First-principles data

* Ba2ZrSnO6 (#225): DFT-PBEsol calculated band gap Eg 4.16 eV [experiment: BaZr0.5Sn0.5O3 (alloy, Pm-3m): band gap = 4.2 eV (UV-vis diffuse reflectance at room temperature)]
* rhombohedral aluminum carbide, +1.8% shear, axes [0001] and [11-20]: DFT-PBEsol frequency of the lowest Γ-point optical mode (negative values denote imaginary frequencies) 165.7 1/cm, average electronic part of the relative permittivity 8.103, orientationally averaged refractive index in the long-wavelength limit 2.847 [experiment: unstrained Al4C3 (R-3m): refractive index = 2.7 (at 589 nm, single value)]